{"formula": "Cd3Se2Te", "sg": "Cmc21", "case": "-1.2% uniaxial strain along [100]", "xc": "DFT-r2SCAN", "strain energy Es [meV/atom]": 0.574, "uniaxial stress (+ tensile, − compressive) [GPa]": -0.502}
{"formula": "Tl2Mn3BiO8", "sg": "R-3m", "xc": "DFT-r2SCAN", "magnetization M [Bohr magnetons per atom]": 0.0}
{"formula": "LiIr", "sg": "P-6m2", "lab value": "a = 2.649, c = 4.397 Å (diffraction)", "xc": "DFT-PBEsol", "a [Å]": 2.639, "c [Å]": 4.364, "mass per unit volume [g/cc]": 12.57, "average nearest-neighbor distance [Å]": 2.639, "minimum first-shell coordination distance d_min of Ir [Å]": 2.639, "longest Ir bond length in the first coordination shell [Å]": 2.661}
{"formula": "zircon-type lutetium orthovanadate", "sg": "I41/amd", "lab value": "volume = 12.80 Å³/atom (298 K, diffraction)", "xc": "PET-OMAD-S (machine-learned potential)", "volume [Å³ per atom]": 13}